Al2SnI2 [I-4m2] / r2SCAN+rVV10 / magnetic moment 0.00 μB/atom
NiAs-type PtSb / DFT-r2SCAN / resistivity at 300 K 18.3 μΩ cm
Ca2NiCd [Cmcm] / DFT-r2SCAN / volume 26.1 Å³/atom
KAuS [Pmma] / DFT-r2SCAN / volume 27.9 Å³/atom [measured: KAuS (Cmcm): volume 26.89 Å³/atom (diffraction)]
RaSrHg [I4mm] / DFT-r2SCAN / magnetic moment 0.00 μB/atom
AgSr2ReO6 [P21/c], temperature: 300 / Boltzmann equation in PET-MAD, on a structure that the potential relaxed and DFT didn't / share of the lattice thermal conductivity that is tunnelling between modes at 300 K by the Boltzmann equation in a learned potential 22 % / share of the heat-carrying phonons' scattering that is by four-phonon collisions at 300 K by the Boltzmann equation in a learned potential 12 % / free path beyond which half of the heat is carried at 300 K by the Boltzmann equation in a learned potential 10.2 nm
CuNiV2O6 [P1] / r2SCAN+U / formation energy -1.89 eV/atom
KBa2Nb3O10 [Cmcm] / DFT-r2SCAN / density 5.15 g/cm³ / energy above competing phases 13 meV/atom / cohesive energy 6.33 eV/atom
CsSnIBr2 [P4/mbm] / DFT-HSE06 / calculated band gap 0.85 eV [measured: CsSnIBr2 (alloy, Pm-3m): band gap 1.65 eV (optical absorption onset)]
lucabindiite (KAs4O6Cl) / r2SCAN with spin-orbit coupling / valley splitting of the valence edge in r2SCAN 0.000 meV
LiCeNi2P2 [P-3m1] / DFT-r2SCAN / formation energy -1.01 eV/atom
LiPd2In [I4/mmm] / DFT-PBEsol / phonon-limited resistivity at 300 K along the best direction 2.85 μΩ cm / ratio of the highest to the lowest resistivity by direction 2.13 / resistivity at 300 K of a square wire 8 nm wide 10.7 μΩ cm